[r²SCAN] Ba₂Mn₃As₂O₂ in I4/mmm, No. 139 (remark: not the ground state): spin polarization around the Fermi energy = 24.00 %, max. atomic spin moment ms = 3.149 μ_B
[PBEsol] Ba₂SrTi₃O₉ in Cmmm, No. 65, +2.4% uniaxial strain along [100]: V/N = 12 Å^3/atom
[PBEsol] AuAg3In in R3m: V/N = 18 Å^3/atom
[PBE] KLaCrO₄ in Cmmm, No. 65, spins ferromagnetic: net spin moment = 0.3 μ_B/atom
[MACE-MPA-0 (machine-learned potential)] ordered CoNiGe₀.₅Si₀.₅ in P6̄m2, No. 187: bulk modulus B = 208 GPa
[PBEsol] PtNi3Al4 in P4/mmm, -4.5% uniaxial strain along [110], other dimensions held: theoretical E_gap = 0.0 eV
[PBE+D3(BJ)] TaW₂ZrS₈ in Pmm2, No. 25: mean density of states in a window of roughly ±0.4 eV centred on EF = 0.455 states/eV per atom
[PET-OMat-S (machine-learned potential)] In₂GaSb₃ in P3m1, No. 156: isotropic shear modulus μ (Hill approximation) = 18.81 GPa, aggregate Young's modulus Y (VRH) = 48.37 GPa, second-order elastic constant C11 = 66.30 GPa, second-order elastic constant C12 = 25.64 GPa, second-order elastic constant C13 = 19.93 GPa, second-order elastic constant C33 = 74.39 GPa
[r²SCAN] KSn2Cl5 in I4/mcm, at 4 GPa: hole eff. mass (directional harmonic avg.) = 0.975 m₀
[PBE+D3(BJ)] SrSnO₂ in P4mm, No. 99: V/N = 17 Å^3/atom
[HSE06@PBE] zinc-blende BP: theoretical E_gap = 2.0 eV [measured: band gap = 2.0 eV (adamantine, 300 K)]
[PBE] MgMnTe2 in P-4m2, +1.2% uniaxial strain along [001]: net spin moment = 0.0 μ_B/atom
[PBE0@PBE] ordered In₀.₅Ga₀.₂₅Al₀.₂₅N in Pm, No. 6, +3% biaxial strain in the (010) plane, other dimensions held: theoretical Eg^dir = 2.044 eV
[LDA] AuI in P42/ncm, +1.5% biaxial strain in the (001) plane: V/N = 30 Å^3/atom [measured: unstrained AuI (P42/ncm): volume = 32.48 Å³/atom (diffraction)]
[r²SCAN] KO4I in I41/a (remark: doubtful): hole eff. mass (directional harmonic avg.) = 6.957 m₀
[PBE] NaBiO₃ in R3̄, No. 148, on the lattice of NaNbO3: theoretical Eg^dir = 1.640 eV